DFT results

Task: estimate the DFT-r2SCAN result for Pb4PtZr3O12 (space group R3c).
Answer: net magnetization 0.00 μB per atom

Q: What does RPBE give for the HoPtAs (0001) surface (space group P63/mmc, no. 194)?
A: The adsorption energy of intact N2 (RPBE) is -0.60 eV.

Q: What does DFT-r2SCAN give for PbFCl-type NdSeF?
A: The B0 is 95 GPa.

Task: estimate the DFT-r2SCAN result for Ru2RhP2 (space group P-3m1, no. 164).
Answer: density ρ 8.81 g/cm3, formation energy ΔEcp relative to the most competing phases -13 meV atom⁻¹, energy of cohesion 5.63 eV atom⁻¹ and total density of states (TDOS) at EF 0.24 per eV per atom

Q: What does DFT-r2SCAN give for the (10-10) surface of Mo5N6 (space group P63/mcm)?
A: The work function is 4.08 eV.

Task: estimate the DFT-r2SCAN result for Pd8Sb3 (space group R-3c, no. 167).
Answer: net magnetization 0.00 μB per atom

Task: estimate the DFT-HSE06 result for T-YTaO4 (space group I41/a).
Answer: calculated minimum direct band gap 6.36 eV
Measurements on YTaO4 (C2/c) find a band gap of 5.0 eV (transmittance).

Task: estimate the r2SCAN result for 1000 °C-grown CdTe + 25% ZnTe alloy (anion share 1, Li dopant at 10^20.6 atoms/cm³).
Answer: log₁₀ of the valence-band hole concentration in cm⁻³ 20.32, acceptor depth 0.0485 eV, log10 of the number of compensating elementary charges per cm³ 19.53, log10 of the solubility limit in cm⁻³ 21.20 and μ − μ_sat -0.115 eV